Q: What does DFT (PBEsol) give for the (100) surface plane of Ti₂Ge (P4/nmm) (11.0 Å film)?
A: The calculated band gap is 0.00 eV.

Q: What does hybrid DFT (HSE06) give for a neutral Gaᵢ center in Sr₂Au₃Ga₆ (P31m) (33-atom cell, from the pure elements) (remark: doubtful: it includes the strain energy of another functional's geometry)?
A: The formation energy is 1.10 eV.

Task: estimate the r2SCAN+rVV10 result for the (10-11) surface of Nb2Co3Zn2 (R-3m) (10.7 Å film).
Answer: work function 3.63 eV

Task: estimate the hybrid DFT (HSE06) result for a neutral V_Ti center (site 1 of 2) in ZrTi₄Fe₅ (P4/mmm) (40-atom cell).
Answer: density of states within about 0.4 eV of the Fermi level 0.220 states/eV per atom

Q: What does HISS give for the (001) surface plane of Y₃Cu₄Si₂ (C2/m) (23.0 Å film)?
A: The calculated band gap is 0.00 eV.

Task: estimate the DFT (PBEsol) result for Cr₃FeB₂ (Fmm2).
Answer: volume 8.9 Å³ per atom

Task: estimate the hybrid DFT (HSE06) result for a neutral Ga_In center (site 1 of 7) in In₇GaAs₅Sb₃ (R3m) (48-atom cell, from the pure elements) (remark: doubtful: it includes the strain energy of another functional's geometry).
Answer: formation energy 0.09 eV

Task: estimate the hybrid DFT (HSE06) result for a neutral In_Ga center (site 1 of 3) in In₄Ga₃PAs₆ (P1) (28-atom cell, from the pure elements) (remark: doubtful: it includes the strain energy of another functional's geometry).
Answer: formation energy 0.25 eV

Task: estimate the DFT (PBEsol) result for YPdSn (P-62m).
Answer: bulk modulus 106 GPa

Task: estimate the BEEF-vdW result for a neutral V_In center (site 3 of 3) in In₃GaAl₃N₇ (R3m) (42-atom cell) (remark: doubtful: the moment doesn't fit the electron count, so bands are partly filled on this k-mesh).
Answer: net spin moment of the cell 2.173 μB and largest spin moment on one atom 0.520 μB

Task: estimate the DFT (LDA) result for Mo₄S₄Se₃Te (P1).
Answer: calculated widest gap near the Fermi level 0.486 eV and calculated gap between filled and empty levels 0.486 eV

Task: estimate the r2SCAN+SOC result for TiIrZn₂ (F-43m).
Answer: density of states within about 0.4 eV of the Fermi level 0.621 states/eV per atom

Q: What does DFT (LDA) give for BeAg₂SiTe₄ (I-4)?
A: The formation energy is -0.11 eV per atom.

Q: What does DFT (PBEsol) give for a neutral C vacancy (site 1 of 3) in Ti3Nb2Al2C3 (R3m) (40-atom cell, from the pure elements)?
A: The formation energy is 2.40 eV.

Q: What does OFR2 give for VPt9Pd2 (P4/mmm)?
A: The density of states within about 0.4 eV of the Fermi level is 1.312 states/eV per atom.

Task: estimate the r2SCAN+D3(BJ) result for CuSiO3 (Pmma) (remark: not the ground state).
Answer: lattice constant a 8.596 Å, lattice constant b 2.829 Å and lattice constant c 4.623 Å
In the lab, it shows a = 8.774, b = 2.833, c = 4.636 Å (orthorhombic, CuGeO3 type, powder, standard setting, X-ray diffraction, on the paper's own axes).